First-principles data

Al<sub>4</sub>AsSbBi<sub>2</sub> [P2/m], at 0.5 GPa / N12 / atomic volume 22.0 Å3/atom
InGaBSb3 [Cc] / PET-MAD-S 1.6 (machine-learned potential) / atomic volume 26.3 Å3/atom
Ni<sub>2</sub>AgAl [Fmmm] / DFT (PBEsol) / atomic volume 12.6 Å3/atom
TiTa<sub>3</sub>C<sub>2</sub> [P3m1] / mBEEF / atomic volume 13.3 Å3/atom
Ca<sub>2</sub>Co<sub>3</sub>Pt [R-3m] / DFT-LDA (remark: doubtful) / atomic volume 14.9 Å3/atom
CsH<sub>2</sub>P [Amm2] / DFT (PBEsol) / atomic volume 20.8 Å3/atom
AgGa<sub>2</sub>Ge [P4/mmm] / MS-B86bl / atomic volume 18.0 Å3/atom
ScGa<sub>2</sub>AlSb<sub>4</sub> [C2/m] / DFT (PBEsol) / atomic volume 23.7 Å3/atom
Ba<sub>3</sub>Al<sub>2</sub>MoO<sub>9</sub> [P-3m1], at 2 GPa / HSE06 hybrid DFT / atomic volume 12.1 Å3/atom
wurtzite HgS [P6<sub>3</sub>mc] / PET-OMAD-S+D3(BJ) (machine-learned potential) / atomic volume 24.6 Å3/atom [measured: HgS (F-43m): volume = 25.05 Å³/atom (diffraction)]
IrPt<sub>3</sub>Rh<sub>4</sub> [R-3m], at 4.5 GPa / HSE06 hybrid DFT / atomic volume 14.0 Å3/atom
KCuAgBiCl<sub>6</sub> [R3] / DFT (PBEsol) / atomic volume 28.9 Å3/atom
ScZrTi<sub>2</sub>P<sub>2</sub> [I4mm] / r²SCAN+rVV10 / atomic volume 16.4 Å3/atom
Mg<sub>2</sub>NiO<sub>3</sub> [Immm], -1% uniaxial strain along [100] / rigid-ion Morse (force field) / atomic volume 9.4 Å3/atom
CoSn [P2<sub>1</sub>/m] / r²SCAN+rVV10 / atomic volume 15.6 Å3/atom
FeSn<sub>4</sub> [I4/mmm] / PET-OMat-S (machine-learned potential) / atomic volume 23.7 Å3/atom